{"compound": "PtAuIn2", "space_group": "P-3m1", "method": "r2SCAN", "E_f [eV/atom]": -0.5}
{"compound": "Cs2Rb2HgSb2", "space_group": "R-3m, No. 166", "method": "r2SCAN+rVV10", "E_f [eV/atom]": -0.6}
{"compound": "Ni8Al2P", "space_group": "Immm, No. 71", "method": "r2SCAN", "E_f [eV/atom]": -0.4}
{"compound": "MgHfAu4", "space_group": "C2/m, No. 12", "method": "r2SCAN", "E_f [eV/atom]": -0.6}
{"compound": "Er4YAl15", "space_group": "R-3m, No. 166", "method": "r2SCAN", "E_f [eV/atom]": -0.5}
{"compound": "VMnFeGe", "space_group": "F-43m, No. 216", "method": "r2SCAN", "E_f [eV/atom]": -0.1}
{"compound": "Hf3Pd2PtGa3", "space_group": "P-6, No. 174", "method": "r2SCAN", "E_f [eV/atom]": -0.9}
{"compound": "Na3Er3ZrS8", "space_group": "R-3m, No. 166", "method": "r2SCAN", "E_f [eV/atom]": -2.1}
{"compound": "Mn2VBr6", "space_group": "C2/m, No. 12", "method": "r2SCAN+U+rVV10", "E_f [eV/atom]": -1.2}
{"compound": "Pr7Ni2Si5", "space_group": "Pnma, No. 62", "method": "r2SCAN", "E_f [eV/atom]": -0.7}
{"compound": "NbFe6Al6", "space_group": "Immm, No. 71", "method": "r2SCAN", "E_f [eV/atom]": -0.3}
{"compound": "BaSrZn2Bi4", "space_group": "I4mm, No. 107", "method": "r2SCAN+rVV10", "E_f [eV/atom]": -0.6}
{"compound": "Zr4RhGa", "space_group": "I422, No. 97", "method": "r2SCAN", "E_f [eV/atom]": -0.5}
{"compound": "AgCd3(CO3)4", "space_group": "C2, No. 5", "method": "r2SCAN", "E_f [eV/atom]": -1.3}
{"compound": "Ni3S4", "space_group": "C2/m, No. 12", "method": "r2SCAN", "E_f [eV/atom]": -0.4, "lab value": "Ni3S4 (Fd-3m): formation enthalpy -301.1 kJ/mol (298.15 K, assessed value in thermochemical tables)"}
{"compound": "CsRbHg2Cl6", "space_group": "C2/c, No. 15", "method": "r2SCAN+rVV10", "E_f [eV/atom]": -1.4}
{"compound": "HfTi4Te8", "space_group": "C2, No. 5", "method": "r2SCAN+rVV10", "E_f [eV/atom]": -0.8}
{"compound": "RaP2", "space_group": "P2_1/c, No. 14", "method": "r2SCAN+rVV10", "E_f [eV/atom]": -0.9}
{"compound": "Fe5NiPt2", "space_group": "Pbam, No. 55", "method": "r2SCAN", "E_f [eV/atom]": -0.2}
{"compound": "Sc2Cu2P3", "space_group": "C2/m, No. 12", "method": "r2SCAN", "E_f [eV/atom]": -1.0}
{"compound": "Y3Mg3RhCuAl", "space_group": "P-6, No. 174", "method": "r2SCAN", "E_f [eV/atom]": -0.4}
{"compound": "Au3Ge2Sb2", "space_group": "P-1, No. 2", "method": "r2SCAN", "E_f [eV/atom]": 0.1}
{"compound": "C4H6Cl2CuN2O2", "space_group": "Pc", "method": "r2SCAN+rVV10", "E_f [eV/atom]": -0.5}
{"compound": "AgMgCl4", "space_group": "P21/c", "method": "r2SCAN+rVV10", "E_f [eV/atom]": -1.4}
{"compound": "SrRh6GeAs3", "space_group": "P-6m2, No. 187", "method": "r2SCAN", "E_f [eV/atom]": -0.7}
{"compound": "La6ZnSb15", "space_group": "Imm2, No. 44", "method": "r2SCAN+rVV10", "E_f [eV/atom]": -0.9}
{"compound": "ZrNb4Mo5", "space_group": "P4/mmm, No. 123", "method": "r2SCAN", "E_f [eV/atom]": -0.1}
{"compound": "NaAgTiCl6", "space_group": "P312, No. 149", "method": "r2SCAN+rVV10", "E_f [eV/atom]": -1.7}
{"compound": "Ni2PdZn8", "space_group": "Cmmm, No. 65", "method": "r2SCAN", "E_f [eV/atom]": -0.2}
{"compound": "Ba3YRu2O9", "space_group": "P-3m1, No. 164", "method": "r2SCAN", "E_f [eV/atom]": -2.5}
{"compound": "Zr6CN5", "space_group": "C2/m", "method": "r2SCAN", "E_f [eV/atom]": -1.8}
{"compound": "RhAgZn4", "space_group": "C2/m, No. 12", "method": "r2SCAN", "E_f [eV/atom]": -0.2}